We ran r²SCAN+rVV10 on GaAlSb2 [Cm] (-1.6% uniaxial strain along [001]) and found that its hole conductivity effective mass (directional harmonic mean) is 0.181 m_e.
We ran PBE+U on KCdFeF6 [Imma, No. 74] and found that its cell parameter a is 7.493 Å, its b-axis length is 7.736 Å and its unit cell dimension c is 10.62 Å.
When GeAs2CSe5 [P3m1] is calculated with DFT-LDA (remark: doubtful: it includes the strain energy of another functional's geometry), the E_f is 0.41 eV per atom.
We ran r2SCAN meta-GGA on Pb4C3Ge [R3m, No. 160] (remark: doubtful: it includes the strain energy of another functional's geometry) and found that its E_f is 1.21 eV per atom.
We ran DFT (PBE) on TaVS5 [Pm] (at 1 GPa) (remark: doubtful) and found that its largest single-site spin moment (m_max) is 0.244 Bohr magnetons.
When CSiO4 [P-6m2, No. 187] is calculated with DFT (PBEsol), the E_f is -1.71 eV per atom.
When hexagonal LiO [P63/mmc, No. 194] ([11-20] axis strained uniaxially by +0.8%) is calculated with DFT (PBEsol), the calculated minimum vertical band gap is 1.974 eV. In experiments on unstrained LiO (P63/mmc), the optical gap is 3.0 eV (powder, 295 K, UV/Vis diffuse reflectance).
We ran DFT (PBE) on a sheet of CrFeBr6 (-0.8% biaxial strain in its plane) (remark: not the ground state) and found that its calculated energy band gap is 0.43 eV.